Q: What does r2SCAN+rVV10 give for AgAlGeSe4 [#82]?
A: The mean atomic volume is 24.8 Å3/atom.

Task: estimate the r²SCAN result for the thallium bismuth telluride TlBiTe2 [#160].
Answer: mean atomic volume 36.2 Å3/atom

Q: What does r2SCAN+D4 give for BrF2Sb [#29]?
A: The mean atomic volume is 22.5 Å3/atom.

Task: estimate the vdW-DF3-opt2 result for TaS3 [P21/m].
Answer: mean atomic volume 17.9 Å3/atom
When TaS3 (C2/m) is measured, the volume is 19.46 Å³/atom (293 K, diffraction).